## SrRuO3 in I4/mcm
LDA (VWN) results
electronic density of states near the Fermi level (within about 0.2 eV): 0.721 states/eV per atom
spin polarization P close to the Fermi level: -9.99 %
highest spin magnetic moment among all atomic sites: 0.749 μB
observed: SrRuO3 (Pnma): ordered moment 1.4 μB (for Ru, neutron powder diffraction)